[PBE0] BaSrHf2O6 in P4/mmm, on the lattice of BaSrTi2O6: calculated Eg = 6.12 eV
[GW (G0W0 from PBE)] InGa₃S₄ in P3m1: calculated Eg = 2.21 eV
[LDA] Tl in P63/mmc: calculated Eg = 0.00 eV; vs experiment: band gap 0 eV (a metal, no gap)
[HSE06@PBE] GaInN2 in Cm: calculated Eg = 1.29 eV; vs experiment: In0.5Ga0.5N (alloy, wurtzite, P63mc): band gap 1.75 eV (film, 295 K, optical absorption)
[HSE06@PBE] cubic GaN, pressurized to 2 GPa: calculated Eg = 3.11 eV; vs experiment: GaN (cubic, F-43m) at ambient pressure: band gap 3.23 eV (300 K)
[LDA] CdSrCuO3 in Imm2: calculated Eg = 0.00 eV
[WC] Pt₃NiSi₄ in Pm: calculated Eg = 0.00 eV
[optB88-vdW] tetragonal ZrO₂: calculated Eg = 4.05 eV; vs experiment: band gap 5.8 eV (tetragonal)
[WC] MgZn₂O₃ in P3m1, pressurized to 16 GPa: calculated Eg = 1.39 eV; vs experiment: MgZn2O3 (alloy, P63mc): band gap 3.99 eV (film, optical transmission)
[PBEsol] K3ScCl6 in Fm-3m: calculated Eg = 4.09 eV
[r2SCAN] NaAuO₂ in C2/m: calculated Eg = 1.54 eV
[GLLB-SC] Ga2PAs in Cm, +1.6% uniaxial strain along [001], other dimensions held: calculated Eg = 1.60 eV; vs experiment: unstrained GaP0.5As0.5 (alloy, F-43m): band gap 2.05 eV
[PBE] ZnB₄Pb in Pmmm: calculated Eg = 0.00 eV
[HSE03] Sc2InAlO6 in R3: calculated Eg = 5.28 eV
[HSE06@PBE] K₂TaNbO₆ in P4/mmm: calculated Eg = 3.50 eV; vs experiment: KTa0.5Nb0.5O3 (alloy): band gap 3.6 eV
[GFN1-xTB (tight binding)] 4H-SiC in P6₃mc, (0001) in-plane biaxial strain of -1.2%: calculated Eg = 2.35 eV; vs experiment: unstrained SiC (4H, P63mc): band gap 3.23 eV (approximate)
[PBE0@PBE] alpha-B, uniaxial strain ε = +3% along [1-100]: calculated Eg = 2.67 eV; vs experiment: unstrained B (phase not stated): band gap 1.55 eV (298 K)
[PBEsol] YTaO₄ in P-4m2 (remark: doubtful): calculated Eg = 2.37 eV; vs experiment: YTaO4 (phase not stated): optical gap 5.1 eV (undoped, absorption and luminescence spectra)
[HSE06] LaYSc₂O₆ in Cm, uniaxial strain ε = +2.25% along [100]: calculated Eg = 4.89 eV
[HSE03] Si₂GeSb₄ in P2₁/m: calculated Eg = 0.00 eV
[mBJ] Y₅Al₃O₁₂ in P-1: calculated Eg = 6.32 eV
[rev-vdW-DF2] HgS in Cmcm, with the lattice vectors of PbS: calculated Eg = 0.00 eV; vs experiment: unstrained HgS (P3121): band gap 2.1 eV (red form)
[PBE+SOC] TiMoN₂ in P-3m1, with the lattice vectors of ZrMoN₂: calculated Eg = 0.00 eV
[PBE] Ti5SnN6 in C2/m, +3% biaxial strain in the (001) plane: calculated Eg = 0.00 eV